crystal	space group	case	theory	calculated direct band gap [eV]	experiment
MgSnN$_{2}$ (magnesium tin nitride)	R3m	-	HSE06	0.586	MgSnN2 (alloy, Fm-3m): band gap 2.3 eV
AsO$_{3}$Pb	Fm$\bar{3}$m	at a pressure of 2 GPa	HSE06@PBE	2.081	-
In2GaP3	P3m1	-	PBE	0.422	-
hexagonal InGaO3	P63/mmc	-	GW (G₀W₀@PBE)	3.152	InGaO3 (β-Ga2O3 type, C2/m): band gap 3.3 eV (approximate)
S$_{3}$Sb$_{2}$Sc$_{2}$Te$_{3}$	-	nanosheet	HSEsol	1.797	-
rock-salt rubidium iodide	-	-	LDA	3.859	band gap 6.1 eV (rocksalt)
LaO$_{8}$V$_{2}$Y	I$\bar{4}$m2	-	PBEsol	2.949	-
chalcopyrite magnesium silicon arsenide	I$\bar{4}$2d	-	r²SCAN	1.476	band gap 1.83 eV
rock-salt magnesia	-	-	PBE0	6.938	band gap 7.8 eV
SiGe5N8	Pm	+1.6% biaxial strain in the (001) plane	r²SCAN	2.828	-
Al$_{2}$HfO$_{6}$Sr	P4/mmm	-	HSE03	3.976	-
SnGeS2	-	sheet, +1.5% uniaxial strain in its plane, at right angles to a shortest lattice vector, other dimensions held	HSE06@PBE	2.033	-